Simulation summary

Crystal	Symmetry	Case	experimental value	Method	Remark	Result
RbIO3	R3m	-	RbIO3 (Pm-3m): volume 18.47 Å³/atom (diffraction)	HSE06+D3	-	mean atomic volume 18 A^3/atom
tetragonal La<sub>2</sub>Ni<sub>3</sub>ZnSi<sub>4</sub>	P-4m2, No. 115	-	-	r²SCAN, for the best-conducting or the mean polarisation	above a zero of ε1 at 1.62 eV that is too damped to count	E<sub>pl</sub> of the lowest plasmon mode (best-conducting or average polarization) 15.12 eV
tetragonal FeCo<sub>2</sub>	P4/mmm, No. 123	-	-	r2SCAN meta-GGA	-	width of the photon-energy interval showing hyperbolic behaviour 0.00 eV; C* 3; lightness in CIE L*a*b* colour space 76; a* 3; b* (yellowness/blueness) -1; minimum plasma frequency over polarization directions 6.99 eV
tetragonal Mo<sub>3</sub>B<sub>2</sub>	P4/mbm, No. 127	-	-	anisotropic Eliashberg theory in r²SCAN	-	anisotropic Migdal–Eliashberg critical temperature T<sub>c</sub> (r²SCAN, SOC-corrected where applicable) 6.8 K
DyZrSn	P4/nmm	-	-	r2SCAN meta-GGA	-	unscreened plasma frequency ω<sub>p</sub> from the r²SCAN functional 2.70 eV; r2SCAN resistivity of a square wire of width 8 nm at 300 K 58.4 micro-ohm cm; electrical resistivity due to phonon scattering at 77 K, calculated with Ziman's formula and the r2SCAN functional 10.08 micro-ohm cm; r2SCAN Drude scattering time τ at 300 K 12.1 fs; phonon-limited (1/ρ)(dρ/dT) at T = 300 K 0.352 % per K; ρ<sub>max</sub>/ρ<sub>min</sub> over crystal directions in r2SCAN 3.65
tetragonal CuRhSnS<sub>4</sub>	P4<sub>1</sub>22, No. 91	temperature: 300	-	Boltzmann equation in the hybrid HSE06	-	κ<sub>l</sub>,avg (HSE06, T = 300 K) 6.02 W/m-K; smallest eigenvalue of κ<sub>lat</sub> (HSE06, phonon BTE, T = 300 K) 5.91 W/m-K; ratio of largest to smallest principal lattice thermal conductivity at 300 K from the phonon Boltzmann equation at the HSE06 level 1.06; average frequency-normalised phonon broadening at 300 K at the HSE06 level 1.2 %; relative coherence contribution to the lattice thermal conductivity at 300 K (BTE, HSE06) 3.38 %
Mn2CrSbO6	P21/c	-	-	HSE06 hybrid DFT	-	theoretical E<sub>g</sub> (direct) 3.57 eV
cubic Y<sub>2</sub>ZnO<sub>4</sub> (311)	Fd-3m, No. 227	-	-	r2SCAN meta-GGA	-	surface energy per unit area 1.0 J m-2